DFT results

formula	space group	case	method	remark	result	lab value
BrCl2I	P-1	at p = 4 GPa	LDA	without LO-TO splitting	highest phonon wavenumber at q = 0 (without LO–TO splitting) 304 cm^-1	-
CuInOS	C2/m	-	PBEsol	-	ΔE_f -0.73 eV/atom	-
Br2Rb	C2/m	-	r2SCAN+SOC	-	atomic volume 41.3 Å^3/atom	-
Hg4MgTe5	I-4m2	-	PBEsol	without LO-TO splitting	highest phonon wavenumber at q = 0 (without LO–TO splitting) 257 cm^-1	-
CuNi3	Fmmm	-	r2SCAN+rVV10	-	atomic volume 10.6 Å^3/atom	-
YPdP	F-43m	-	r2SCAN	without LO-TO splitting	highest phonon wavenumber at q = 0 (without LO–TO splitting) 218 cm^-1	-
AlCoNiTi	F-43m	-	PBEsol	-	ΔE_f -0.61 eV/atom	-
AlCoIrZr	F-43m	-	HSE06	-	bulk modulus K 182 GPa	-
Ca2LiOP	P4/mmm	-	MACE-MPA-0 (machine-learned potential)	-	bulk modulus K 63 GPa	-
Pb2SeSn4Te5	P3m1	-	B1WC	-	calculated E_g 0.52 eV	-
BaLa2O6Sn	R3	+3% [0001] uniaxial strain, lateral dimensions fixed	WC	-	calculated lowest direct band-gap energy E_dir 3.176 eV	-
Ba2I2MgS2	I4/mmm	-	SevenNet-0 (machine-learned potential)	without LO-TO splitting	highest phonon wavenumber at q = 0 (without LO–TO splitting) 269 cm^-1	-
Li2AlF5	P4/mmm	-	LDA	-	ΔE_f -3.31 eV/atom	-
KGaO2 (potassium metagallate)	P6_3/mmc	-	SevenNet-l3i5 (machine-learned potential)	-	atomic volume 12.7 Å^3/atom	KGaO2 (Pbca): volume 15.07 Å³/atom (diffraction)
OS5SrTa2	Cm	-	HSE06	-	ΔE_f -1.59 eV/atom	-
Ca2H5Ir	I4mm	-	MACE-MPA-0 (machine-learned potential)	-	atomic volume 11.8 Å^3/atom	-
CdTe2Zn	Pmc2_1	-	HSE06	-	calculated E_g 1.82 eV	-
CdMgSeTe	I212121	-	PET-MAD-S 1.6+D3(BJ) (machine-learned potential)	-	minimum optical phonon frequency ω_min at the Γ point (imaginary modes negative) 47.49 cm^-1; mean κ_lat (T = 300 K) 4.458 W/m-K; average κ_L at 300 K (isotopically pure) 4.565 W/m-K	-
Al3BP3Sb	P3m1	-	r2SCAN	-	atomic volume 20.3 Å^3/atom	-
Ba4LuO10Y3	Cm	ε_biax = -3% in the (010) plane, all other strains zero	r2SCAN	-	average distance from each atom to its closest neighbor 2.230 angstrom; shortest Ba–neighbor distance in the first coordination shell 2.601 angstrom; longest Ba–X distance (X = first-shell neighbor) 2.936 angstrom	-
Al3N4Sc	Amm2	ε_[010] = -1.6%, uniaxial	PET-OMAD-S (machine-learned potential)	-	atomic volume 11.3 Å^3/atom	-
K2S2Te	Cmc2_1	-	PBEsol	without LO-TO splitting	highest phonon wavenumber at q = 0 (without LO–TO splitting) 311 cm^-1	-
Co2RuW	P4/mmm	-	PET-OMat-S (machine-learned potential)	-	ΔE_f -0.03 eV/atom	-
cubic trivanadium silicide	-	ε_[111] = +1.6%, uniaxial	r2SCAN	-	density of states within about 0.2 eV of the Fermi energy 1.411 states/eV per atom; strain energy 1.490 meV atom⁻¹; stress along the uniaxial loading direction (positive for tension) 2.790 GPa	-